{"formula": "SrMg2P2O8", "sg": "R-3", "xc": "PBEsol", "shear modulus (Hill average) [GPa]": 52.19, "Young's modulus (Hill average) [GPa]": 127.1, "elastic constant C11 [GPa]": 211.9, "elastic constant C12 [GPa]": 72.54, "elastic constant C13 [GPa]": 39.19}
{"formula": "ScTiNbAu", "sg": "P4mm", "xc": "PBEsol", "calculated band gap [eV]": 0.00}
{"formula": "Zr2MoAu", "sg": "Fm-3m", "case": "+3% isotropic strain within the (001) plane", "xc": "PET-OMat-S (machine-learned potential)", "remark": "without LO-TO splitting", "top optical phonon [cm-1]": 202}
{"formula": "TaIrCoAl", "sg": "R3m", "case": "-3% isotropic strain within the (110) plane", "xc": "PBEsol", "highest zone-centre vibration of the computed cell [cm⁻¹]": 350.0, "largest spin moment on one atom [μB]": 1.200, "energy relative to the unstrained cell [meV/atom]": 32.94, "mean in-plane stress, positive in tension [GPa]": -13.07}
{"formula": "NbNiGe", "sg": "P-62m", "xc": "PBEsol", "volume [Å³/atom]": 14.0}
{"formula": "hexagonal cadmium(II) selenide", "xc": "bond-order (force field)", "volume [Å³/atom]": 27.6, "lab value": "volume 28.05 Å³/atom (diffraction)"}
{"formula": "Mo2RhCo", "sg": "Pmmm", "xc": "PBEsol", "lowest optical phonon at the zone centre (negative if imaginary) [cm⁻¹]": 123.5}
{"formula": "NbRhSi", "sg": "F-43m", "xc": "SevenNet-l3i5+D3(BJ) (machine-learned potential)", "energy of formation [eV/atom]": -0.66}
{"formula": "CrAu8", "sg": "I4/mmm", "xc": "r2SCAN", "volume [Å³/atom]": 17.3}
{"formula": "NbCdI4", "sg": "C2/m", "case": "same cell size and shape as VCdI4", "xc": "rVV10", "remark": "doubtful: the cells may be in different spin or electronic states, so their differences needn't come from the stated change; without LO-TO splitting", "top optical phonon [cm-1]": 194}
{"formula": "CaLaPd2As2", "sg": "P-3m1", "xc": "PBEsol", "phonon-limited resistivity at 300 K [μΩ cm]": 21.9}
{"formula": "TiAuGa", "sg": "F-43m", "xc": "PET-OMAD-S (machine-learned potential)", "shear modulus (Hill average) [GPa]": 54.45, "Young's modulus (Hill average) [GPa]": 143.0, "elastic constant C11 [GPa]": 173.0, "elastic constant C12 [GPa]": 104.4, "elastic constant C44 [GPa]": 74.22, "Poisson's ratio (Hill average)": 0.313}